Calculated properties

1. Ca2SSe (space group R-3m), +0.75% biaxial strain in the (0001) plane: PET-OMAD-S (machine-learned potential) mean lattice thermal conductivity at 300 K 8.363 W/(m K), lattice thermal conductivity across the c axis at 300 K 8.180 W/(m K), lattice thermal conductivity along the c axis at 300 K 8.729 W/(m K), mean lattice thermal conductivity at 300 K with a single isotope of each element 8.749 W/(m K)
2. Si2SeO3 (space group C2): DFT (PBEsol) (remark: doubtful: two programs disagree under PBEsol) mean lattice thermal conductivity at 300 K 6.841 W/(m K), mean lattice thermal conductivity at 300 K with a single isotope of each element 6.908 W/(m K)
3. ZnLiRbS2 (space group I-4m2): PET-OMAD-S+D3(BJ) (machine-learned potential) mean lattice thermal conductivity at 300 K 3.555 W/(m K), lattice thermal conductivity across the c axis at 300 K 4.293 W/(m K), lattice thermal conductivity along the c axis at 300 K 2.079 W/(m K), mean lattice thermal conductivity at 300 K with a single isotope of each element 3.646 W/(m K)
4. bromellite (beryllium oxide): PET-OMAD-S (machine-learned potential) mean lattice thermal conductivity at 300 K 330.0 W/(m K), lattice thermal conductivity across the c axis at 300 K 330.3 W/(m K), lattice thermal conductivity along the c axis at 300 K 329.3 W/(m K), mean lattice thermal conductivity at 300 K with a single isotope of each element 336.6 W/(m K); vs measured: thermal conductivity = 2.5 W/(cm K) (approximate), thermal conductivity = 370 W/(m K) (bromellite, in the basal plane), thermal conductivity = 250 W/(m K) (wurtzite, ceramic)
5. AlGaN2 (space group R-3m): PET-OMat-S (machine-learned potential) mean lattice thermal conductivity at 300 K 13.69 W/(m K), lattice thermal conductivity across the c axis at 300 K 14.04 W/(m K), lattice thermal conductivity along the c axis at 300 K 12.97 W/(m K), mean lattice thermal conductivity at 300 K with a single isotope of each element 13.75 W/(m K)
6. Cd3STe2 (space group P6_3mc): PET-OMAD-S (machine-learned potential) mean lattice thermal conductivity at 300 K 2.655 W/(m K), lattice thermal conductivity across the c axis at 300 K 2.658 W/(m K), lattice thermal conductivity along the c axis at 300 K 2.650 W/(m K), mean lattice thermal conductivity at 300 K with a single isotope of each element 2.689 W/(m K)
7. smithsonite (zinc carbonate), biaxially strained by -3% in the (11-20) plane: PET-MAD-S 1.6 (machine-learned potential) mean lattice thermal conductivity at 300 K 5.985 W/(m K), lattice thermal conductivity across the c axis at 300 K 5.899 W/(m K), lattice thermal conductivity along the c axis at 300 K 6.158 W/(m K), mean lattice thermal conductivity at 300 K with a single isotope of each element 6.083 W/(m K); vs measured: ZnCO3 (R-3c): thermal conductivity = 3.31 W/(m K) (polycrystal, 99% dense, 308 K, measured on a machined disk), thermal conductivity = 3.47 W/(m K) (polycrystal, 308 K, Birch-type apparatus on machined disks); unstrained ZnCO3 (smithsonite, R-3c): thermal conductivity = 2.56 W/(m K) (298 K)
8. diamond cubic Si (space group Fd-3m): DFT (PBEsol) mean lattice thermal conductivity at 300 K 130.7 W/(m K), mean lattice thermal conductivity at 300 K with a single isotope of each element 137.0 W/(m K); vs measured: thermal conductivity = 150 W/(m K) (diamond)
9. scheelite strontium tungstate (space group I4_1/a): DFT (PBEsol) mean lattice thermal conductivity at 300 K 2.396 W/(m K), lattice thermal conductivity across the c axis at 300 K 2.472 W/(m K), lattice thermal conductivity along the c axis at 300 K 2.244 W/(m K), mean lattice thermal conductivity at 300 K with a single isotope of each element 2.404 W/(m K); vs measured: thermal conductivity = 3 W/(m K) (single crystal, 298 K), thermal conductivity = 3.133 W/(m K) (in the basal plane, 303.15 K, laser flash diffusivity with DSC specific heat), thermal conductivity = 2.948 W/(m K) (along c, 303.15 K, laser flash diffusivity with DSC specific heat)
10. Bi7AlGa6 (space group R3m): r2SCAN meta-GGA (remark: doubtful; metallic, and in good metals electrons carry most of the heat; the lattice part leaves out scattering by electrons, so may be too high) mean lattice thermal conductivity at 300 K 15.51 W/(m K), lattice thermal conductivity across the c axis at 300 K 16.48 W/(m K), mean lattice thermal conductivity at 300 K with a single isotope of each element 15.61 W/(m K)
11. SnZrS4 (space group P3m1), superlattice with 2/2 periodicity: rev-vdW-DF2 (remark: doubtful: the k-mesh, or the interpolation on it, may be too coarse) mean lattice thermal conductivity at 300 K 7.739 W/(m K), lattice thermal conductivity across the c axis at 300 K 11.08 W/(m K), lattice thermal conductivity along the c axis at 300 K 1.060 W/(m K), mean lattice thermal conductivity at 300 K with a single isotope of each element 7.888 W/(m K)
12. TiGeO4 (space group Cmmm): DFT (PBEsol) (remark: doubtful: two programs disagree under PBEsol) mean lattice thermal conductivity at 300 K 17.73 W/(m K), mean lattice thermal conductivity at 300 K with a single isotope of each element 18.01 W/(m K)
13. Mg4TeS3 (space group P-43m): PET-MAD-S 1.6 (machine-learned potential) mean lattice thermal conductivity at 300 K 17.09 W/(m K), mean lattice thermal conductivity at 300 K with a single isotope of each element 18.19 W/(m K)
14. TiLi3KS4 (space group P-43m): r2SCAN meta-GGA mean lattice thermal conductivity at 300 K 2.172 W/(m K), mean lattice thermal conductivity at 300 K with a single isotope of each element 2.168 W/(m K)
15. AlGaP2 (space group P3m1), +3.6% shear deformation between [1-100] and [0001]: PET-OMAD-S (machine-learned potential) mean lattice thermal conductivity at 300 K 41.93 W/(m K), lattice thermal conductivity across the c axis at 300 K 45.49 W/(m K), lattice thermal conductivity along the c axis at 300 K 34.80 W/(m K), mean lattice thermal conductivity at 300 K with a single isotope of each element 42.86 W/(m K)
16. ZnMgS2 (space group Pmc2_1): PET-MAD-S 1.6 (machine-learned potential) mean lattice thermal conductivity at 300 K 15.50 W/(m K), mean lattice thermal conductivity at 300 K with a single isotope of each element 16.23 W/(m K)
17. barium triselenide (BaSe3) (space group P-42_1m): PET-MAD-S 1.6 (machine-learned potential) mean lattice thermal conductivity at 300 K 0.883 W/(m K), lattice thermal conductivity across the c axis at 300 K 0.899 W/(m K), lattice thermal conductivity along the c axis at 300 K 0.850 W/(m K), mean lattice thermal conductivity at 300 K with a single isotope of each element 0.885 W/(m K); vs measured: thermal conductivity = 1.07 W/(m K) (polycrystal, 295 K, total thermal conductivity of a semiconductor)
18. SnCd2GeAs4 (space group I-4): PET-OMat-S (machine-learned potential) mean lattice thermal conductivity at 300 K 5.429 W/(m K), lattice thermal conductivity across the c axis at 300 K 5.610 W/(m K), lattice thermal conductivity along the c axis at 300 K 5.069 W/(m K), mean lattice thermal conductivity at 300 K with a single isotope of each element 5.491 W/(m K)
19. In2Al3P5 (space group R3m): DFT (PBEsol) (remark: doubtful) mean lattice thermal conductivity at 300 K 28.45 W/(m K), lattice thermal conductivity along the c axis at 300 K 15.59 W/(m K), mean lattice thermal conductivity at 300 K with a single isotope of each element 28.52 W/(m K)
20. ZnNaRbSe2 (space group I-4m2): r2SCAN meta-GGA mean lattice thermal conductivity at 300 K 0.666 W/(m K), lattice thermal conductivity across the c axis at 300 K 0.761 W/(m K), lattice thermal conductivity along the c axis at 300 K 0.477 W/(m K), mean lattice thermal conductivity at 300 K with a single isotope of each element 0.668 W/(m K)
21. SnGe3O8 (space group Immm): PET-OMat-S (machine-learned potential) mean lattice thermal conductivity at 300 K 15.78 W/(m K), mean lattice thermal conductivity at 300 K with a single isotope of each element 16.26 W/(m K)
22. rhombohedral perovskite potassium niobate: r2SCAN meta-GGA mean lattice thermal conductivity at 300 K 8.975 W/(m K), lattice thermal conductivity across the c axis at 300 K 9.294 W/(m K), lattice thermal conductivity along the c axis at 300 K 8.336 W/(m K), mean lattice thermal conductivity at 300 K with a single isotope of each element 9.031 W/(m K); vs measured: KNbO3 (orthorhombic, Amm2): thermal conductivity = 4 W/(m K)
23. SiSSe (space group I2_12_12_1): PET-MAD-S 1.6 (machine-learned potential) mean lattice thermal conductivity at 300 K 7.374 W/(m K), mean lattice thermal conductivity at 300 K with a single isotope of each element 7.644 W/(m K)
24. GaBP2 (space group P3m1), +1% uniaxial strain along [1-100]: PET-OMAD-S (machine-learned potential) mean lattice thermal conductivity at 300 K 47.99 W/(m K), lattice thermal conductivity across the c axis at 300 K 51.62 W/(m K), lattice thermal conductivity along the c axis at 300 K 40.75 W/(m K), mean lattice thermal conductivity at 300 K with a single isotope of each element 50.79 W/(m K)
25. Zn5Cd2O7 (space group R3m): PET-MAD-S 1.6 (machine-learned potential) mean lattice thermal conductivity at 300 K 12.61 W/(m K), lattice thermal conductivity across the c axis at 300 K 15.46 W/(m K), lattice thermal conductivity along the c axis at 300 K 6.896 W/(m K), mean lattice thermal conductivity at 300 K with a single isotope of each element 13.34 W/(m K)
26. Al3InN4 (space group P3m1), [0001] axis strained uniaxially by +2%: PET-MAD-S 1.6 (machine-learned potential) mean lattice thermal conductivity at 300 K 93.35 W/(m K), lattice thermal conductivity across the c axis at 300 K 119.1 W/(m K), lattice thermal conductivity along the c axis at 300 K 41.87 W/(m K), mean lattice thermal conductivity at 300 K with a single isotope of each element 93.89 W/(m K)
27. MgSrSi (space group F-43m): r2SCAN meta-GGA mean lattice thermal conductivity at 300 K 3.809 W/(m K), mean lattice thermal conductivity at 300 K with a single isotope of each element 3.839 W/(m K)
28. HgCd3Te4 (space group P-43m): DFT (PBEsol) mean lattice thermal conductivity at 300 K 2.366 W/(m K), mean lattice thermal conductivity at 300 K with a single isotope of each element 2.379 W/(m K)
29. zinc-blende magnesium selenide: DFT (PBEsol) mean lattice thermal conductivity at 300 K 18.67 W/(m K), mean lattice thermal conductivity at 300 K with a single isotope of each element 19.98 W/(m K)
30. GaIn2P3 (space group I-4m2), at 1 GPa: PET-OMat-S (machine-learned potential) mean lattice thermal conductivity at 300 K 38.98 W/(m K), lattice thermal conductivity across the c axis at 300 K 42.86 W/(m K), mean lattice thermal conductivity at 300 K with a single isotope of each element 39.83 W/(m K)
31. CuSiBiS (space group R3m): r2SCAN meta-GGA (remark: doubtful) mean lattice thermal conductivity at 300 K 8.091 W/(m K), lattice thermal conductivity along the c axis at 300 K 3.894 W/(m K), mean lattice thermal conductivity at 300 K with a single isotope of each element 8.202 W/(m K)
32. ScZnAlO4 (space group R3m), -1.2% uniaxial strain along [0001]: r2SCAN meta-GGA mean lattice thermal conductivity at 300 K 19.11 W/(m K), lattice thermal conductivity across the c axis at 300 K 22.43 W/(m K), lattice thermal conductivity along the c axis at 300 K 12.47 W/(m K), mean lattice thermal conductivity at 300 K with a single isotope of each element 19.52 W/(m K)